DFT results

Al$_8$Se$_7$S (P3m1, No. 156), Cl atom occupying a Se lattice site (site 4 of 7), site fraction 1/28 by PBE+D3(BJ) => a-axis lattice constant 3.704 Å, c 32.38 Å, average of the 3 shortest interatomic distances from the doping site 2.590 Å, per-atom volume change ΔV/V$_0$ -0.224 %
Fe$_8$Co$_5$Ni$_3$ (P2/m, No. 10) by GGA-PBEsol => a-axis lattice constant 5.294 Å, b-axis lattice constant 3.137 Å, c 10.86 Å
CdZnO2 (P3m1) by GGA-PBE => a-axis lattice constant 3.437 Å, c 17.01 Å
α-Ta5Si3 (I4/mcm), Nb substituting for Ta (4-fold site), 5% Nb by DFT-LDA => a-axis lattice constant 6.465 Å, c 11.73 Å, average of the 4 shortest interatomic distances from the doping site 2.531 Å, per-atom volume change ΔV/V$_0$ 0.046 %
Al$_5$PAs$_4$ (Cm, No. 8) by GGA-PBE => a-axis lattice constant 6.965 Å, b-axis lattice constant 4.022 Å, c 16.57 Å
Ir$_6$Pt (R$\bar{3}$m, No. 166), In atom occupying an Ir lattice site (site 1 of 3), x_In = 16.7% by GGA-PBE => a-axis lattice constant 2.812 Å, average of the 12 shortest interatomic distances from the doping site 2.838 Å, per-atom volume change ΔV/V$_0$ 5.063 %
SnSiC2 (R3m), Pb substituting for Si, 1 in 7 by GGA-PBE => a-axis lattice constant 3.392 Å, c 16.67 Å, average of the 4 shortest interatomic distances from the doping site 2.298 Å, per-atom volume change ΔV/V$_0$ 3.634 %
InGaN$_2$ (P$\bar{4}$m2, No. 115), Co atom occupying a Ga lattice site, (001)-oriented, in-plane biaxial strain of -2%, 1 of 8 sites doped by GGA-PBE => a-axis lattice constant 3.312 Å, c 4.935 Å, average of the 4 shortest interatomic distances from the doping site 1.962 Å, per-atom volume change ΔV/V$_0$ -0.153 %
CSi3 (P-4m2) by GGA-PBEsol => a-axis lattice constant 3.413 Å, c 4.997 Å
BiSbTe$_3$ (P3m1, No. 156), As atom occupying a Te lattice site (site 6 of 9), x_As = 11.1% by r2SCAN+D3(BJ) => a-axis lattice constant 4.272 Å, c 30.37 Å, average of the 6 shortest interatomic distances from the doping site 3.004 Å, per-atom volume change ΔV/V$_0$ -5.302 %
Ga2AlP3 (P63mc), Se substituting for P (next to 3 Al and 1 Ga), 1 in 18 by GGA-PBEsol => a-axis lattice constant 3.855 Å, c 19.02 Å, average of the 4 shortest interatomic distances from the doping site 2.517 Å, per-atom volume change ΔV/V$_0$ 0.924 %
Ag$_3$Cu$_3$Sn$_2$ (Pmm2, No. 25), Cd atom occupying an Ag lattice site (site 1 of 2), (100) biaxial strain ε$_∥$ = -0.75% (ordered-cell indexing), 16.7% Cd by DFT-LDA => a-axis lattice constant 4.538 Å, b-axis lattice constant 5.672 Å, c 4.853 Å, average of the 12 shortest interatomic distances from the doping site 2.866 Å, per-atom volume change ΔV/V$_0$ 0.875 %
lead(II) selenide (PbSe) (Cmcm, No. 63), As atom occupying a Se lattice site, site fraction 1/12 by rev-vdW-DF2 => a-axis lattice constant 4.259 Å, b-axis lattice constant 12.01 Å, c 4.458 Å, average of the 5 shortest interatomic distances from the doping site 3.003 Å, per-atom volume change ΔV/V$_0$ -0.757 %
TaNb$_5$N$_6$ (Pmm2, No. 25) by GGA-PBE => a-axis lattice constant 2.958 Å, b-axis lattice constant 8.657 Å, c 5.124 Å
lithium chloride (LiCl) (R$\bar{3}$m, No. 166), S atom occupying a Cl lattice site, biaxial ε$_∥$ = +1% on (111), 3.7% S by GGA-PBEsol => a-axis lattice constant 3.614 Å, c 8.681 Å, average of the 6 shortest interatomic distances from the doping site 2.553 Å, per-atom volume change ΔV/V$_0$ -0.528 %
FePtPdNi (Pmmm) by GGA-PBEsol => a-axis lattice constant 3.620 Å, b-axis lattice constant 3.787 Å, c 3.807 Å
In$_2$Ga$_2$AlAs$_5$ (Cm, No. 8), Hg atom occupying an In lattice site (site 1 of 2), site fraction 1/6 by GGA-PBEsol => a-axis lattice constant 7.126 Å, b-axis lattice constant 4.123 Å, c 17.08 Å, average of the 4 shortest interatomic distances from the doping site 2.575 Å, per-atom volume change ΔV/V$_0$ -0.534 %
PbF2 (Fm-3m) by GGA-PBE => a-axis lattice constant 5.995 Å, ρ 7.560 g/cm³, average nearest-neighbor distance 2.596 Å, minimum distance between any two atoms 2.596 Å; vs lab value: a = 5.94 Å, density 7.77 g/cm³ (β, fluorite)
Mg$_5$Se$_2$Te$_3$ (C2/m, No. 12) by r²SCAN => a-axis lattice constant 7.051 Å, b-axis lattice constant 4.071 Å, c 16.79 Å
rutile-type silicon dioxide, Hf atom occupying a Si lattice site, site fraction 1/8 by GGA-PBEsol => a-axis lattice constant 4.295 Å, c 2.752 Å, average of the 6 shortest interatomic distances from the doping site 1.996 Å, per-atom volume change ΔV/V$_0$ 7.577 %
hcp zinc (P6$_3$/mmc, No. 194) by GGA-PBE => a-axis lattice constant 2.683 Å, c 4.819 Å, ρ 7.227 g/cm³, average nearest-neighbor distance 2.683 Å, average nearest-neighbor distance around Zn (CN = 12) 2.774 Å; vs lab value: a = 2.665, c = 4.947 Å (293 K), density 7.15 g/cm³ (293 K)
HfZrTi$_4$N$_6$ (P$\bar{1}$, No. 2) by r²SCAN => a-axis lattice constant 3.080 Å, b-axis lattice constant 5.342 Å, c 8.114 Å
hafnium ditelluride (HfTe$_2$) (P$\bar{3}$m1, No. 164) by PBE+D3(BJ) => a-axis lattice constant 3.877 Å, c 6.563 Å; vs lab value: a = 3.949, c = 6.651 Å (octahedral coordination)
wurtzite aluminum arsenide (P6$_3$mc, No. 186) by GGA-PBEsol => a-axis lattice constant 4.003 Å, c 6.580 Å